Simulation summary

Compound; Space group; System; Theory; Remark; Result; experimental value
CaCuFe4O8; R3m; -; PBE; -; "DOS within ~0.4 eV of EF 0.609 states/eV per atom; DOS spin polarization near EF -11.86 %; maximum site-projected spin moment 3.523 μB"; -
ordered Si0.5Ge0.25Sn0.25; Cm; +5.4% shear strain between [010] and [100]; rSCAN; -; DOS within ~0.4 eV of EF 0.098 states/eV per atom; -
ordered PtPdGe0.5Si0.5; Cm; -; PBEsol; -; DOS within ~0.4 eV of EF 0.323 states/eV per atom; -
Mn3AgN; P-4m2; +2% biaxial strain in the (001) plane, other dimensions held; PBEsol; -; "DOS within ~0.4 eV of EF 0.840 states/eV per atom; maximum site-projected spin moment 3.074 μB; mean in-plane stress (negative in compression) 5.834 GPa"; unstrained Mn3AgN (Pm-3m): ordered moment = 3.1 μB (for Mn, at 4.2 K)
Cr5B3; I4/mcm; -; r²SCAN; -; DOS within ~0.4 eV of EF 0.724 states/eV per atom; -
Hf2WTiO8; C2/m; -0.8% biaxial strain in the (010) plane; PBE; doubtful; DOS within ~0.4 eV of EF 0.545 states/eV per atom; -
Ta2S5; Pmm2; -; PBE; -; DOS within ~0.4 eV of EF 0.314 states/eV per atom; -
Au2In6Sn; P-3m1; P3m1 order with 17% unlike pairs; LAK; doubtful; DOS within ~0.4 eV of EF 0.296 states/eV per atom; -